First-principles data

- monoclinic CaSr3Se8 [P2]: DFT-PBEsol lowest ω_opt(Γ) (< 0 if imaginary) 49.50 1/cm
- P [Amm2]: DFT (LDA) average volume per atom 19 Å³/atom; vs expt.: P (Cmce): volume = 19.03 Å³/atom (293 K, diffraction)
- monoclinic MoW2Ta2 [C2/m]: vdW-DF-C09 average volume per atom 16 Å³/atom
- PbFCl-type CeOBr: PBEsol+U (remark: doubtful: the run may have ended in a false, metastable or unconverged electronic or spin state) lowest ω_opt(Γ) (< 0 if imaginary) 76.38 1/cm
- tetragonal CuZn2 [P4/nmm], under biaxial strain of -3.6% in the (001) plane: DFT (r2SCAN) calculated band gap 0.0 eV
- full-Heusler GaCo2Hf, uniaxially strained by -3% along [111], zero transverse strain: LDA (VWN) net spin moment 0.2 μ_B/atom; vs expt.: unstrained GaCo2Hf (Fm-3m): saturation moment per atom = 0.135 μB (at 4.2 or 5 K)
- CsRbIn2O2 [Cm]: hybrid DFT (HSE06) average volume per atom 27 Å³/atom
- orthorhombic palladium tetrafluoride [Fdd2], under biaxial strain of +0.8% in the (001) plane: DFT (r2SCAN) energy relative to the unstrained structure 0.474 meV/atom, average in-plane stress (σxx + σyy)/2 (tensile > 0) 0.761 GPa